Computed values

Within r2SCAN, RbPb₂BiSe₄ (space group No. 166) is found to have a bulk modulus B_0 of 38 GPa.

Within the study of a defect (r2SCAN, against HSE06's band edges, with one trapped carrier's self-interaction removed), a beryllium-on-aluminum substitution in Na₄Ag₄GaAl₇O₁₆ (space group No. 1) is found to have a dopant formation energy ΔE_f at E_F = E_VBM + E_g/2 of 1.48 eV.

Pt₄Ge₃ (space group No. 220) was studied in r2SCAN, where its enthalpy of formation equals -0.30 eV per atom.

Within r2SCAN, Sr₆ScAl(BO₃)₆ (space group No. 148) is found to have a total magnetic moment per atom of 0.00 μ_B/atom.

Within r2SCAN, the (611) surface of Na3SrNb4O12 (space group Im-3) is found to have a surface energy of 1.27 J/m².

Within r2SCAN, ReAlSi (space group No. 129) is found to have a mass per unit volume of 9.89 g/cc, an energy above the convex hull of competing phases of -126 meV per atom and a crystal binding energy relative to isolated atoms of 5.79 eV per atom.

Within r2SCAN+rVV10, ZnBe3Te4 (space group R3m) is found to have an enthalpy of formation of -0.46 eV per atom.

Within r2SCAN, a (001)-oriented surface of Fe₂Ge₂Si (space group No. 123) (slab: large) is found to have a meta-GGA (r2SCAN) adsorption energy for *H of -0.40 eV.

Within r2SCAN+rVV10, YAg₅Te₄ (space group No. 2) is found to have a mass per unit volume of 7.18 g/cc, an energy above the convex hull of competing phases of 20 meV per atom and a crystal binding energy relative to isolated atoms of 3.46 eV per atom.

LuMo(PO4)3 (space group R-3) was studied in r2SCAN, where its volume per atom equals 14.8 Å3/atom.

Within HSE06, Cs₂LiMgAsSe (space group No. 12) is found to have a calculated band gap of 2.26 eV.

Within r2SCAN, a (511)-oriented surface of Zn₂Ti₃O₈ (space group No. 2) is found to have a surface energy of 1.00 J/m².

antimony selenide (space group No. 14) was studied in r2SCAN+rVV10, where its bulk modulus B_0 equals 20 GPa. In the lab, Sb2Se3 (Pnma) shows a bulk modulus of 30 GPa (powder, pressure-volume equation of state).

Nb₄MoO₁₃ (space group No. 6) was studied in r2SCAN, where its shear modulus equals 56 GPa and its Young's modulus equals 149 GPa.

A (110)-oriented surface of Os₂Ga₅Si (space group No. 35) was studied in r2SCAN, where its surface energy equals 1.27 J/m².

The (011) surface of NaY2S3 (space group Immm) was studied in r2SCAN, where its workfunction equals 1.73 eV.

Within r2SCAN, a (101̄0)-oriented surface of Zr₂TaAlC₂ (space group No. 194) is found to have a workfunction of 3.59 eV.

The (01-15) surface of Ni4Zn2AlGe (space group R-3m) (no spin) was studied in r2SCAN, where its surface energy equals 1.63 J/m².

Within LDA, TiNb₂S₆ (space group No. 164) is found to have a volume per atom of 17.5 Å3/atom.

tin monoxide (space group No. 29) was studied in HSE06, where its calculated band gap equals 2.26 eV. In the lab, SnO (P4/nmm) shows a band gap of 0.7 eV.

A strontium-on-lanthanum substitution in La₄Mg₃O₉ (space group No. 36) was studied in the study of a defect (r2SCAN, against HSE06's band edges, with one trapped carrier's self-interaction removed), where its defect formation energy at mid-gap under the most favorable growth conditions equals -0.74 eV.

Within r2SCAN+rVV10, Rh4Zr3Te4 (space group P-43m) is found to have a bulk modulus B_0 of 118 GPa.

A (0001)-oriented surface of Ti₃Sn₂B₄ (space group No. 164) was studied in r2SCAN, where its workfunction equals 4.85 eV.

A (011̄8)-oriented surface of La₄Si₂TeS (space group No. 166) was studied in r2SCAN, where its molecular NH₃ adsorption energy (DFT, r2SCAN) equals -0.86 eV.